Crystal; Symmetry; Functional; Remark; B_0 [GPa]; experiment
ordered Mg0.75Zn0.25S; Pm-3m, No. 221; PBEsol+D3(BJ); -; 88; -
MoGa2; P63/mmc; PET-MAD-S 1.6 (machine-learned potential); -; 137; -
Ga2AlN3; P3m1, No. 156; PET-OMat-S (machine-learned potential); -; 175; -
TaVC2; R-3m, No. 166; PET-OMat-S (machine-learned potential); -; 285; -
Pd2NiAg2Cu7; Pmm2, No. 25; EAM (force field); -; 124; -
Mg4SnSiO8; F-43m, No. 216; rigid-ion Morse (force field); -; 149; -
Fe4CoPtNi4; Pm, No. 6; MACE-MPA-0 (machine-learned potential); -; 183; -
Cu2C; Pnnm, No. 58; PET-MAD-S 1.6 (machine-learned potential); doubtful: it relaxed to a cell whose proportions differ from the given one's by over 8%; 168; -
SnSi5Ge6; Pmm2, No. 25; PET-OMat-S (machine-learned potential); -; 66; -
Pb3HfTi2O9; P-3m1; MACE-MPA-0 (machine-learned potential); -; 128; -
In2Ga2AlSb5; Imm2; PBE+D3(BJ); -; 46; -
rock-salt ScSb; Fm-3m, No. 225; PBE; -; 66; bulk modulus = 58 GPa
WZ AlAs; -; GFN1-xTB (tight binding); -; 67; AlAs (F-43m): bulk modulus = 74 GPa (X-ray diffraction in a diamond anvil cell)
rock-salt TiN; Fm-3m; PET-MAD-S 1.6 (machine-learned potential); -; 252; bulk modulus = 270 GPa (polycrystal, 298 K)
B2 AgSc; Pm-3m; PBEsol; -; 95; -
NbWMoSi6; Imm2, No. 44; MACE-MPA-0 (machine-learned potential); -; 237; -
YAlInN3; P3m1, No. 156; MACE-MPA-0 (machine-learned potential); -; 166; -
GeSi3C3Sn; P3m1, No. 156; GFN1-xTB (tight binding); -; 140; -
BaAl2; P4/nmm, No. 129; r2SCAN; -; 26; -
HfZr3Mo2N6; P-3m1, No. 164; PET-MAD-S 1.6 (machine-learned potential); -; 256; -
LiBiCl4; C2/m, No. 12; PBE+D3(BJ); -; 16; -
ordered InP0.5As0.5; P-4m2, No. 115; PBEsol; -; 59; -
HfNbN2; P4/mmm, No. 123; PET-OMat-S (machine-learned potential); -; 271; -
SiSn; F-43m; MACE-MPA-0 (machine-learned potential); -; 70; -
ZnSnO3; R32, No. 155; rigid-ion Morse (force field); -; 160; -
CuInAsCl; I212121; PET-OMat-S (machine-learned potential); -; 35; -
FeSi; Pm-3m, No. 221; WC; -; 251; bulk modulus = 225 GPa (powder, experimental equation of state to 67 GPa)
WNbSi2; Pmc21, No. 26; MACE-MPA-0 (machine-learned potential); -; 207; -
CrN; I4/mmm, No. 139; PET-OMat-S (machine-learned potential); -; 197; CrN (Pnma): bulk modulus = 262 GPa (powder, 295 K, synchrotron XRD in a diamond-anvil cell)
AlN; F-43m, No. 216; PBEsol; -; 200; AlN (wurtzite, P63mc): bulk modulus = 210 GPa (300 K)
B2 AlPd; -; PBEsol; -; 171; -
La2GeCl2; R-3m, No. 166; rev-vdW-DF2; -; 27; -